Computed values

Crystal	Space group	System	Method	Remark	Result	expt.
Ba3Pb2O7	I4/mmm	-	HSE06	-	computed lowest direct bandgap 1.895 eV	-
yttrium vanadium oxide (YVO$_{3}$)	Pm$\bar{3}$m, #221	-	GGA-PBE	not the ground state	density 5.582 g/cc; nearest-neighbor distance averaged over all atoms 2.070 Å; cell parameter a 3.823 Å; ⟨d⟩ from the V site to its 6 NNs 1.912 Å	-
WO$_{2}$Cl	P4/mmm, #123	-	LDA	-	volume per atom 17 Å3/atom	-
hafnium zirconate (HfZrO$_{4}$)	Pc, #7	(001) plane strained biaxially by -1.5%	PET-OMAD-S+D3(BJ) (machine-learned potential)	-	volume per atom 11 Å3/atom	-
Bi$_{2}$Sb$_{2}$SeTe$_{5}$	R3m, #160	(0001) plane strained biaxially by -0.75%	PBE+D3(BJ)	doubtful: the gap is so narrow that the bands may be crossed or inverted	computed energy gap 0.1 eV	-
CoNi4Si10	I4/m	+2% biaxial strain in the (001) plane	r²SCAN	-	cell parameter a 8.622 Å; lattice parameter c 5.237 Å; density 4.901 g/cc; nearest-neighbor distance averaged over all atoms 2.319 Å; minimum first-shell distance around Co 2.316 Å; maximum distance from Co to its first-shell neighbors 2.316 Å	-
titanium vanadium silicide (TiVSi$_{4}$)	F222, #22	-	PW91	-	near-Fermi-level density of states (DOS, window half-width ≈ 0.2 eV) 0.340 states/eV per atom	-
Chevrel phase CaMo$_{6}$S$_{8}$	-	-	GGA-PBEsol	-	volume per atom 18 Å3/atom	-
hafnium zirconium sulfide (HfZrS$_{4}$)	-	2D sheet	HSE06	-	computed energy gap 1.9 eV	-
potassium scandium titanium oxide (KScTi$_{2}$O$_{6}$)	Amm2, #38	-	SevenNet-0+D3(BJ) (machine-learned potential)	-	volume per atom 12 Å3/atom	-
Pd$_{3}$PtSiGe$_{3}$	Pm, #6	-	SevenNet-l3i5 (machine-learned potential)	-	Hill-averaged shear modulus G$_{H}$ 27.20 GPa; Hill-averaged Young's modulus 76.09 GPa	-
copper indium tin oxide (CuInSn$_{2}$O$_{6}$)	Pmm2, #25	ε_[001] = +2.4%, uniaxial	GGA-PBEsol	-	near-Fermi-level density of states (DOS, window half-width ≈ 0.2 eV) 0.232 states/eV per atom; electron spin polarization in an energy window around E$_{F}$ -74.53 %; largest atomic spin magnetic moment 0.184 μB; strain energy 2.331 meV atom⁻¹; axial stress under uniaxial loading (tensile positive) 2.272 GPa	-
cesium sodium yttrium fluoride (Cs$_{2}$NaYF$_{6}$)	Fm$\bar{3}$m, #225	-	GGA-PBEsol	doubtful	reciprocal of the direction-averaged inverse hole effective mass 5.933 mₑ	-
cubic sodium tetrathioantimonate	-	2 GPa	HSE06@PBE	-	computed lowest direct bandgap 3.074 eV	-
CuIr intermetallic	P$\bar{6}$m2, #187	-	SCAN	-	mean Fermi speed 3.228 10⁵ m/s	-
Na2PdC2	P-3m1	at 5 GPa	r²SCAN	-	cell parameter a 4.213 Å; lattice parameter c 5.210 Å; density 3.659 g/cc; nearest-neighbor distance averaged over all atoms 1.890 Å; minimum first-shell distance around Na 2.481 Å; maximum distance from Na to its first-shell neighbors 2.481 Å	Na2PdC2 (P-3m1) at ambient pressure: a = 4.464 Å (powder diffraction)